{"formula": "In4AlAs5", "sg": "I-4m2", "case": "on the lattice of In4AlP5", "xc": "HSE06", "average nearest-neighbor distance [Å]": 2.503, "average nearest-neighbor distance at the 4-coordinate As site [Å]": 2.518}
{"formula": "TiWCu", "sg": "P4/nmm", "xc": "optPBE-vdW", "N(E) within ~0.2 eV of E_F [states/eV per atom]": 0.528}
{"formula": "ordered CsK0.5Rb0.5PtC2", "sg": "Cm", "case": "(010) plane strained biaxially by -3%", "xc": "PBEsol", "strain energy [meV/atom]": 28.23, "direction-averaged in-plane stress σ_ip (positive for tension) [GPa]": -5.932}
{"formula": "Ga6Ir2CeLa", "sg": "Amm2", "case": "(001) plane strained biaxially by +1%", "xc": "MACE-MPA-0 (machine-learned potential)", "lowest optical phonon frequency at Γ (imaginary shown as negative) [cm^-1]": 44.55}
{"formula": "ordered GaAs0.4Sb0.6", "sg": "Imm2", "case": "using the Al5As2Sb3 cell parameters", "xc": "PET-OMat-S (machine-learned potential)", "remark": "without LO-TO splitting", "top zone-centre optical mode [cm^-1]": 240}
{"formula": "In2Al3P2As3", "sg": "R3m", "xc": "PBEsol", "speed of sound (shear waves, polycrystal) [km s⁻¹]": 2.930, "Debye temperature derived from elastic moduli [K]": 337.6}
{"formula": "3R-NbSe2", "sg": "R3m", "xc": "LDA", "N(E) within ~0.2 eV of E_F [states/eV per atom]": 0.941, "average Fermi velocity [10⁵ m/s]": 2.441}
{"formula": "SnZnCuTi", "sg": "Pmmm", "xc": "vdW-DF-C09", "N(E) within ~0.2 eV of E_F [states/eV per atom]": 0.422, "average Fermi velocity [10⁵ m/s]": 4.777}
{"formula": "InPdCa2", "sg": "P4/mmm", "xc": "PET-MAD-S 1.6 (machine-learned potential)", "lowest optical phonon frequency at Γ (imaginary shown as negative) [cm^-1]": 73.58}
{"formula": "B2 CoGa", "sg": "Pm-3m", "xc": "OFR2", "cell volume per atom [A^3/atom]": 11, "measured": "volume = 11.98 Å³/atom (diffraction)"}
{"formula": "TaPO5", "sg": "P4/nmm", "xc": "MACE-MPA-0 (machine-learned potential)", "cell volume per atom [A^3/atom]": 12, "measured": "TaPO5 (P21/c): volume = 14.08 Å³/atom (diffraction)"}
{"formula": "Ca2SrAs2", "sg": "P-3m1", "case": "(0001) plane strained biaxially by -1.2%", "xc": "PBEsol+D3(BJ)", "direction-averaged optical dielectric constant": 7.391, "orientationally averaged refractive index in the long-wavelength limit": 2.719, "optical anisotropy Δn (n_e − n_o)": 0.093}
{"formula": "KNa2TlBrCl3", "sg": "Pm", "xc": "CAM-B3LYP", "remark": "without LO-TO splitting", "top zone-centre optical mode [cm^-1]": 167}
{"formula": "orthorhombic NiGe", "sg": "Pnma", "case": "+2% strain along [001], no Poisson relaxation", "xc": "HSE06", "remark": "without LO-TO splitting", "top zone-centre optical mode [cm^-1]": 268}
{"formula": "Ta2WSiC4", "sg": "P3m1", "case": "+1.6% biaxial strain in the (0001) plane", "xc": "r2SCAN", "lowest optical phonon frequency at Γ (imaginary shown as negative) [cm^-1]": 59.44}
{"formula": "HgLi2Se", "sg": "Fm-3m", "xc": "WC", "cell volume per atom [A^3/atom]": 19}
{"formula": "Al2GaIn3N6", "sg": "P3m1", "xc": "r2SCAN+D3(BJ)-ATM", "conduction-band effective mass [m_e]": 0.14}
{"formula": "CrVC", "sg": "P3m1", "xc": "PBEsol", "cell volume per atom [A^3/atom]": 10}
{"formula": "BeTe", "sg": "F-43m", "case": "+0.5% biaxial strain in the (111) plane", "xc": "PBEsol", "calculated minimum direct band gap [eV]": 3.576, "measured": "unstrained BeTe (zinc blende, F-43m): smallest direct gap = 4.1 eV (300 K, optical reflection)"}
{"formula": "Pd5Mn", "sg": "P4/mmm", "xc": "r2SCAN", "remark": "not the ground state", "formation energy from the elements [eV per atom]": -0.2}
{"formula": "Ti2TaSn", "sg": "Ama2", "xc": "AM05", "N(E) within ~0.2 eV of E_F [states/eV per atom]": 1.510}
{"formula": "Ga5InBSb7", "sg": "R3m", "xc": "GAM", "formation energy from the elements [eV per atom]": 0.1}
{"formula": "Cu2PtLa", "sg": "R3m", "case": "using the LaNiCu2 cell parameters", "xc": "BLYP", "calculated energy band gap [eV]": 0.0}
{"formula": "quartz-type AlAsO4", "case": "(0001) plane strained biaxially by +0.75%", "xc": "PET-OMat-S (machine-learned potential)", "lowest optical phonon frequency at Γ (imaginary shown as negative) [cm^-1]": 51.09}
{"formula": "Cu2ZrSc3", "sg": "P4/mmm", "xc": "r2SCAN", "cell volume per atom [A^3/atom]": 19}
{"formula": "BaSrPt2Ga2", "sg": "P-3m1", "xc": "PBEsol", "remark": "without LO-TO splitting", "top zone-centre optical mode [cm^-1]": 195}
{"formula": "MgGa2Ge2", "sg": "I4/mmm", "xc": "AM05", "remark": "doubtful: it includes the strain energy of another functional's geometry", "formation energy from the elements [eV per atom]": 0.1}
{"formula": "TiNiIrSn", "sg": "I-4m2", "xc": "AM05", "maximum local spin moment [μB]": 0.408}
{"formula": "Ga3Cu2Ca", "sg": "P6/mmm", "xc": "vdW-DF2", "cell volume per atom [A^3/atom]": 19}
{"formula": "famatinite Cu3SbS4", "sg": "I-42m", "xc": "SevenNet-l3i5 (machine-learned potential)", "formation energy from the elements [eV per atom]": -0.2, "measured": "formation enthalpy = -248 kJ/mol (powder, 298 K, EMF)"}
{"formula": "SrS2", "sg": "Immm", "xc": "N12", "remark": "without LO-TO splitting", "top zone-centre optical mode [cm^-1]": 493, "measured": "SrS2 (C2/c): highest zone-centre phonon = 474 cm⁻¹ (nanostructure, Raman)"}
{"formula": "ZnHgCdSe3", "sg": "Cm", "xc": "r2SCAN+D3(BJ)", "m_h* (harmonic average over directions) [m_e]": 0.155}